Within r²SCAN, PdTi3Si4 (space group Pm, monoclinic) is found to have a volume of 15 Å³ per atom.
WMoN2 (space group C2/m) (+0.5% uniaxial strain along [010]) was studied in PBE, where its energy relative to the unstrained cell equals 0.308 meV/atom and its uniaxial stress, positive in tension equals 2.519 GPa.
SnZrPb2O6 (space group I4/m, tetragonal) was studied in LDA, where its volume equals 14 Å³ per atom.
Within PBEsol, GaIn3 (space group Cmmm, orthorhombic) (at p = 3 GPa) is found to have a longest distance from In to its first shell of neighbours of 3.303 Å and a change in volume of -5.328 %.
Within PET-OMat-S (machine-learned potential), SnAgCu2 (space group Fm-3m, cubic) (remark: without LO-TO splitting) is found to have a top optical phonon of 156 cm⁻¹.
Within r²SCAN, LaScIn2O6 (space group P-6m2, hexagonal) is found to have a mean electron mass of 0.28 electron masses.
barium calcium tungsten oxide (space group I4/m, tetragonal) was studied in PBE, where its static permittivity equals 29.
Within LDA, Hf5S8Se2 (space group P-3m1, trigonal) is found to have a calculated band gap of 0.3 eV. Experimentally, HfS1.6Se0.4 (alloy, P-3m1) has a band gap of 1.73 eV (300 K, optical absorption edge).
Within GFN1-xTB (tight binding), ST12 germanium (uniaxial strain ε = +2.4% along [110]) is found to have a lowest optical phonon at the zone centre (negative if imaginary) of 53.41 cm⁻¹.
AlGaInP3 (space group Imm2, orthorhombic) was studied in LDA (remark: without LO-TO splitting), where its top optical phonon equals 435 cm⁻¹.
Within HSE06, PbGeMo2Te6 (space group R3) (+3% biaxial strain in the (0001) plane) is found to have a net moment of 0.4 μB per atom.
CSn3O8 (space group R3m, rhombohedral) was studied in r2SCAN+D3(BJ)-ATM (remark: doubtful: it includes the strain energy of another functional's geometry), where its energy of formation equals -1.0 eV per atom.